We ran HSE06 on LaB8 (space group P6/mmm) and found that its computed energy band gap is 0.00 eV.
Measurements on UNi2In (Fm-3m) find a band gap of 0 eV (MnCu2Al type, a metal, no gap). When L21 UNi2In is calculated with HSE12s, the computed energy band gap is 0.00 eV.
When a (100)-oriented surface of CaNiAgGe (space group P4/nmm, No. 129) (7.9 Å thick film) is calculated with r2SCAN, the computed energy band gap is 0.00 eV.
We ran HSE06 on Ir4Cu3Pd (space group C222, No. 21) and found that its computed energy band gap is 0.00 eV.
We ran HSE06 on ordered Mg0.75Hg0.25Se (space group Cm, No. 8) and found that its computed energy band gap is 1.60 eV.
When bulk CaPtAs (I41md) is measured, the band gap is 0 eV (a metal, no gap). We ran PBEsol on a (110)-oriented surface of CaPtAs (space group Pmc21, No. 26) (11.7 Å thick film) and found that its computed energy band gap is 0.18 eV.
When the (111) surface of MnSb2 (space group Pa-3) (3.7 Å film) is calculated with vdW-DF-cx, the computed energy band gap is 0.00 eV.
We ran HISS on a (11-20)-oriented surface of SnGe4Se4Te (space group R3m, No. 160) (8.0 Å thick film) and found that its computed energy band gap is 1.41 eV.
We ran HSE06 on ordered Sn1.25Ge0.75Te (space group Cm, No. 8) and found that its computed energy band gap is 0.00 eV.
Experiment gives Au0.5Pt0.5 (alloy) a band gap of 0 eV (metallic, no gap). We ran HSE06 on PtAu (space group P4/nmm, No. 129) and found that its computed energy band gap is 0.00 eV.
When a (010) thin film of Cd2HgTe3 (t_film ≈ 14 Å, surface ∥ parent {110}_cubic, outermost Te → Se) is calculated with HISS, the computed energy band gap is 1.72 eV.
When a (10-10)-oriented surface of Y2SiSe (space group R-3m, No. 166) (4.7 Å thick film) is calculated with r2SCAN, the computed energy band gap is 0.00 eV.
We ran r2SCAN on MnRh6CdIn4 (space group Cmmm, No. 65) and found that its computed energy band gap is 0.00 eV.
We ran HSE06 on ordered InAs0.8Sb0.2 (space group I-4, No. 82) and found that its computed energy band gap is 0.30 eV.
When Hf2TiSe6 (space group P-31m) is calculated with MS1, the computed energy band gap is 0.31 eV.
We ran PBEsol+DMFT on NbVP8 (space group C2, No. 5) and found that its computed energy band gap is 0.00 eV.